First-principles data

| formula | space group | case | theory | remark | result | measured |
|---|---|---|---|---|---|---|
| ZrSiS | P4/nmm | - | LDA | - | bulk modulus 148 GPa | bulk modulus = 141 GPa (tetragonal PbFCl-type, high-pressure synchrotron XRD) |
| GdK$_{3}$F$_{6}$ | P2$_{1}$/c, monoclinic | - | PBE | - | calculated least direct gap 5.36 eV | - |
| C15 ZrV2 | Fd-3m | - | MS2 | in its own antiferromagnetic order | net moment 0.00 μB per atom | - |
| LuN | Fm$\bar{3}$m, cubic | - | revPBE+D3 | - | energy of formation -1.90 eV per atom | formation enthalpy = -72.2 kcal/mol (NaCl type) |
| CrOCl | Pmmn, orthorhombic | at the r2SCAN+U+rVV10 geometry | G₀W₀@HSE06 with spin-orbit coupling | - | calculated band gap 4.14 eV | band gap = 2.8 eV |
| zinc blende ZnTe | - | - | PBEsol | - | energy of formation -0.40 eV per atom | formation enthalpy = -119.2 kJ/mol, or -0.6177 eV/atom (experimental value from handbooks) |
| wurtzite AlN | P6$_{3}$mc, hexagonal | - | optB88-vdW | - | lattice constant a 3.123 Å; lattice constant c 5.013 Å | a = 3.112, c = 4.98 Å |
| γ′-Fe$_{4}$N | Pm$\bar{3}$m, cubic | - | vdW-DF-cx | - | volume 10.4 Å³ per atom | Fe4N (P-43m): volume = 10.89 Å³/atom (diffraction) |
| Pb2Nb2O3(SeO3)4 | C2/c | on the r2SCAN structure | an optimally tuned hybrid with spin-orbit coupling | - | calculated band gap 4.48 eV | Pb2Nb2O3(SeO3)4 (monoclinic): band gap = 3.15 eV |
| Cs2ZnGe3Te8 | P212121 | - | rev-vdW-DF2 | - | volume 36.0 Å³ per atom | volume = 35.86 Å³/atom (293 K, diffraction) |
| ZnBi$_{2}$B$_{2}$O$_{7}$ | Pba2, orthorhombic | - | r2SCAN | - | isotropic shear modulus 49.1 GPa; isotropic Young's modulus 127 GPa; isotropic Poisson's ratio 0.294; elastic constant C11 174 GPa; elastic constant C12 65.5 GPa; elastic constant C13 72.5 GPa | - |
| cubic perovskite CaRbF$_{3}$ | - | - | B3LYP | - | bulk modulus 49 GPa | bulk modulus = 50 GPa (295 K, high-pressure neutron powder diffraction) |
| o-MnTbO$_{3}$ | - | - | PET-OMat, harmonic, on a structure that the potential relaxed and DFT didn't | without LO-TO splitting | top optical phonon 570 cm⁻¹ | highest zone-centre phonon = 612.2 cm⁻¹ (powder, polarized micro-Raman at room temperature) |
| α-Fe$_{2}$O$_{3}$ | R$\bar{3}$c, rhombohedral | - | vdW-DF3-opt2 | - | lattice constant a 4.961 Å; lattice constant c 13.714 Å | a = 5.035, c = 13.748 Å (corundum type (alpha), single crystal, hexagonal setting, single-crystal synchrotron XRD) |
| AuCdCsS$_{2}$ | Cmme, orthorhombic | - | r2SCAN | - | energy of formation -0.89 eV per atom | - |
| L12 IrMn$_{3}$ | Pm$\bar{3}$m, cubic | - | MS2 | - | energy of formation -0.29 eV per atom | - |
| chalcopyrite InLiTe$_{2}$ | - | - | rVV10 | - | lattice constant a 6.514 Å; lattice constant c 12.887 Å | a = 6.398, c = 12.46 Å (chalcopyrite) |
| GaMnFe$_{2}$ | Fm$\bar{3}$m, cubic | - | vdW-DF-cx | - | energy of formation -0.11 eV per atom | - |
| BiTaO4 | Pnna | on the r2SCAN structure | HSE06 | - | calculated band gap 4.47 eV | BiTaO4 (phase not stated): band gap = 2.7 eV |
| 1T-VSe2 | P-3m1 | - | LAK | without LO-TO splitting | top optical phonon 292 cm⁻¹ | - |
| CdGeP$_{2}$ chalcopyrite | - | - | optB86b-vdW | - | energy of formation -0.09 eV per atom | formation enthalpy = -97.2 kJ/mol, or -0.252 eV/atom |
| half-Heusler FeNbSb | - | - | optB86b-vdW | - | elastic constant C33 325 GPa; elastic constant C44 67.0 GPa; elastic constant C66 67.0 GPa | - |
| KOH | P2$_{1}$/c, monoclinic | - | PBEsol | - | energy of formation -1.39 eV per atom | KOH (P21/m): formation enthalpy = -424.7 kJ/mol (298 K) |
| Mn$_{2}$BaP$_{2}$ | I4/mmm, tetragonal | - | optB86b-vdW | - | spin moment of Mn 1.46 μB | ordered moment = 4.2 μB (ThCr2Si2-type tetragonal, powder, for Mn, neutron diffraction) |